Calculated properties

DFT-r2SCAN run on KNO3 (R3m), Sr substituting for K, 1 in 7 finished: cell parameter a = 5.388 angstrom, lattice parameter c = 8.752 angstrom, average distance from the dopant site to its 9 nearest neighbors = 2.657 angstrom, relative change in volume per atom = -1.659 %
DFT-PBE run on GeCSi10 (P1) finished: cell parameter a = 3.780 angstrom, length of lattice vector b = 7.534 angstrom, lattice parameter c = 8.398 angstrom
DFT-PBE run on Zn₅S₄Se (I4̄) finished: cell parameter a = 8.699 angstrom, lattice parameter c = 5.503 angstrom
PBE+D3(BJ) run on AsPN2F4 (Cm), C substituting for N (site 1 of 2), 1 in 6 finished: cell parameter a = 5.456 angstrom, length of lattice vector b = 8.673 angstrom, lattice parameter c = 5.063 angstrom, average distance from the dopant site to its 2 nearest neighbors = 1.783 angstrom, relative change in volume per atom = 1.324 %
DFT-PBE run on TiTaSi₄ (P1̄), germanium replacing silicon (next to 4 Si, 3 Ta and 1 Ti), 1/24 substitution finished: cell parameter a = 3.560 angstrom, length of lattice vector b = 7.153 angstrom, lattice parameter c = 7.203 angstrom, average distance from the dopant site to its 8 nearest neighbors = 2.644 angstrom, relative change in volume per atom = 0.510 %
DFT-PBE run on Cr23C6-type Ni₂₃B₆, platinum replacing nickel (next to 4 Ni), 1/23 substitution finished: cell parameter a = 10.49 angstrom, average distance from the dopant site to its 4 nearest neighbors = 2.474 angstrom, relative change in volume per atom = 1.330 %
rVV10 run on AlBP₂ (C2/m), sulfur replacing phosphorus (next to 1 Al, 2 B and 1 P), 1/24 substitution finished: cell parameter a = 12.05 angstrom, length of lattice vector b = 3.476 angstrom, lattice parameter c = 6.239 angstrom, average distance from the dopant site to its 4 nearest neighbors = 2.315 angstrom, relative change in volume per atom = 0.372 %
DFT-PBE run on O3-NaTiO2 (R-3m) finished: cell parameter a = 2.995 angstrom, lattice parameter c = 16.63 angstrom; vs lab value: a = 3.045, c = 16.262 Å (295 K, powder diffraction)
DFT-PBE run on FeNiSi4 (R-3m) finished: cell parameter a = 3.816 angstrom, lattice parameter c = 18.79 angstrom, mass per unit volume = 4.769 g/cm3, average nearest-neighbor distance = 2.323 angstrom, minimum nearest-neighbour distance = 2.310 angstrom
DFT-PBE run on GaAl₃P₃As (Pmm2) finished: cell parameter a = 3.935 angstrom, length of lattice vector b = 3.935 angstrom, lattice parameter c = 11.11 angstrom
DFT-r2SCAN run on monoclinic KO₃Cl (P2₁/m), tellurium replacing chlorine, 1/8 substitution finished: cell parameter a = 4.634 angstrom, length of lattice vector b = 5.673 angstrom, lattice parameter c = 6.963 angstrom, average distance from the dopant site to its 3 nearest neighbors = 1.831 angstrom, relative change in volume per atom = 2.494 %
DFT-PBE run on ZrTi₃O₈ (Pm) finished: cell parameter a = 6.094 angstrom, length of lattice vector b = 3.836 angstrom, lattice parameter c = 9.235 angstrom
DFT-PBE run on ZrNbO₄ (P4̄m2) finished: cell parameter a = 3.594 angstrom, lattice parameter c = 5.177 angstrom
DFT-PBEsol run on ZrO2 (Ccce), Y substituting for Zr, under +2% of biaxial strain in the (110) plane, 1 in 8 finished: cell parameter a = 5.052 angstrom, length of lattice vector b = 5.174 angstrom, lattice parameter c = 5.280 angstrom, average distance from the dopant site to its 4 nearest neighbors = 2.270 angstrom, relative change in volume per atom = 0.845 %
r²SCAN+D3(BJ) run on HfZrSe₂Te₂ (P3̄m1) finished: cell parameter a = 3.862 angstrom, lattice parameter c = 12.96 angstrom
DFT-PBEsol run on Cu2O (Pn-3m) finished: cell parameter a = 4.223 angstrom, mass per unit volume = 6.312 g/cm3, average nearest-neighbor distance = 1.828 angstrom, minimum nearest-neighbour distance = 1.828 angstrom; vs lab value: a = 4.27 Å (cuprite), density = 6.14 g/cm³ (298 K)
DFT (LDA) run on K2ClBr (R-3m), Se substituting for Cl, 14.3% Se finished: cell parameter a = 4.452 angstrom, lattice parameter c = 21.41 angstrom, average distance from the dopant site to its 6 nearest neighbors = 3.191 angstrom, relative change in volume per atom = 1.299 %
DFT-PBE run on RhCoAl2 (P4/mmm), Zn substituting for Co, 12.5% Zn finished: cell parameter a = 2.963 angstrom, lattice parameter c = 5.822 angstrom, average distance from the dopant site to its 8 nearest neighbors = 2.579 angstrom, relative change in volume per atom = 1.440 %
DFT (LDA) run on zinc-blende AlAs (F4̄3m) finished: cell parameter a = 5.636 angstrom, mass per unit volume = 3.780 g/cm3, average nearest-neighbor distance = 2.441 angstrom, average distance between As and its 4 nearest neighbours = 2.441 angstrom; vs lab value: a = 5.66 Å (cubic, single crystal, 300 K), density = 3.76 g/cm³ (zincblende, calculated from lattice parameter)
DFT-PBEsol run on LuAl₃O₆ (R3) finished: cell parameter a = 4.986 angstrom, lattice parameter c = 13.21 angstrom
DFT-PBE run on alpha-NaAlO₂ finished: cell parameter a = 2.899 angstrom, lattice parameter c = 16.08 angstrom; vs lab value: a = 2.868, c = 15.88 Å (α-NaFeO2 type)
DFT-r2SCAN run on SrHfSb2Te2 (P4mm), Sn substituting for Sb, 1 in 8 finished: cell parameter a = 4.248 angstrom, lattice parameter c = 9.491 angstrom, average distance from the dopant site to its 6 nearest neighbors = 3.058 angstrom, relative change in volume per atom = -0.242 %
DFT-PBE run on Pt₅PdSi₃ (C2), cobalt replacing palladium, 1/4 substitution finished: cell parameter a = 12.73 angstrom, length of lattice vector b = 5.623 angstrom, lattice parameter c = 4.083 angstrom, average distance from the dopant site to its 10 nearest neighbors = 2.655 angstrom, relative change in volume per atom = -1.037 %
rVV10 run on WMoSTe₃ (P3m1), hafnium replacing molybdenum, 1/4 substitution finished: cell parameter a = 3.551 angstrom, lattice parameter c = 13.67 angstrom, average distance from the dopant site to its 6 nearest neighbors = 2.712 angstrom, relative change in volume per atom = 2.353 %